[DFT-PBE] Ag₂Nb(S₂)(P₂S₆) [Pnma]: cell volume per atom = 22 A^3/atom [measured: volume = 20.92 Å³/atom (diffraction)]
[DFT-HSE06] CaO, at the r²SCAN equilibrium geometry (remark: on the structure from r²SCAN): high-frequency relative permittivity = 3.34 [measured: electronic permittivity = 3.28 (square of refractive index, labelled sodium D line)]
[r²SCANh] green phase BaDy₂CuO₅: a-axis length = 12.121 angstrom, cell parameter along the b axis = 5.645 angstrom, lattice constant c = 7.127 angstrom [measured: a = 12.206, b = 5.673, c = 7.136 Å (diffraction, on the paper's own axes)]
[B3LYP] BaGa₂Ge₂O₈ [P2₁/c]: cell volume per atom = 16 A^3/atom [measured: volume = 15.61 Å³/atom (diffraction)]